formula & symmetry & system & observed & functional & remark & result \\
\hline
tetragonal SiS$_{2}$ & #122 & - & - & PBEsol on HSE06 bands with spin–orbit coupling & - & mean mobility of electrons over crystal directions at 300 K 130.9 cm² V⁻¹ s⁻¹; mobility of electrons within the basal plane at T = 300 K 119.1 cm² V⁻¹ s⁻¹; 300 K electron mobility along the crystallographic c-axis 154.6 cm² V⁻¹ s⁻¹; directionally averaged hole mobility at 300 K 23.54 cm² V⁻¹ s⁻¹; basal-plane hole mobility at 300 K 23.69 cm² V⁻¹ s⁻¹; c-axis hole mobility at 300 K 23.25 cm² V⁻¹ s⁻¹ \\
GaAlBAs3 & C2221 & - & - & PBEsol & without LO-TO splitting & highest phonon wavenumber at q = 0 (without LO–TO splitting) 595 1/cm \\
hexagonal WTaSi$_{2}$ & #187 & on the lattice of WMoSi2 & - & r²SCAN & - & DOS within ~0.2 eV of E$_{F}$ 0.502 states/eV per atom; mean Fermi velocity ⟨v$_{F}$⟩ 4.934 10⁵ m/s; directionally averaged bare plasma frequency 5.089 eV; ab-plane unscreened plasma frequency 4.810 eV; free-carrier plasma energy in the c direction 5.605 eV; ρ$_{0λ}$ averaged over transport directions 10.49 10⁻¹⁶ Ω m² \\
Sr2N2Cl & C2/c & -3% biaxial strain in the (001) plane, other dimensions held & - & r²SCAN & - & softest optical mode frequency at q = 0 (negative if unstable) 94.58 1/cm \\
triclinic ordered KTa$_{0.5}$Nb$_{2.5}$O$_{8}$ & #1 & - & - & r²SCAN & - & volume 13 Å^3/atom \\
trigonal TiHf$_{2}$O$_{6}$ & #162 & - & - & HSE06 & - & calculated E$_{gap}$ 3.8 eV \\
tetragonal CuAgZnSiS$_{4}$ & #82 & - & - & PBEsol & doubtful & static dielectric constant κ 10 \\
Li2O & P42/mnm & +2% biaxial strain in the (001) plane & unstrained Li2O (Fm-3m): volume = 8.22 Å³/atom (diffraction) & rigid-ion Morse (force field) & - & volume 10 Å^3/atom \\
rhombohedral Sn$_{3}$Si$_{4}$C$_{3}$ & #160 & +1% biaxial strain in the (0001) plane & - & r²SCAN & doubtful: the k-mesh, or the interpolation on it, may be too coarse; without LO-TO splitting & highest phonon wavenumber at q = 0 (without LO–TO splitting) 818 1/cm \\
tetragonal Fe$_{3}$CoNi$_{2}$ & #123 & - & - & PBEsol & - & DOS within ~0.2 eV of E$_{F}$ 0.946 states/eV per atom; electron spin polarization in an energy window around E$_{F}$ -33.71 %; Voigt–Reuss–Hill shear modulus 87.20 GPa; Young's modulus (Voigt–Reuss–Hill average) 227.4 GPa; elastic constant C$_{11}$ 344.4 GPa; elastic constant C$_{12}$ 52.03 GPa \\
Ba3As2P4N8O6 & P-1 & - & - & r²SCAN & - & volume 14 Å^3/atom \\
monoclinic Ba$_{2}$CaZnC$_{4}$O$_{12}$ & #6 & - & - & r²SCAN & - & ρ 4.077 g/cm^3; average nearest-neighbour interatomic distance 1.515 angstrom; a 6.653 angstrom; cell length b 5.104 angstrom; lattice parameter c 7.818 angstrom; β (conventional cell) 107.9 deg \\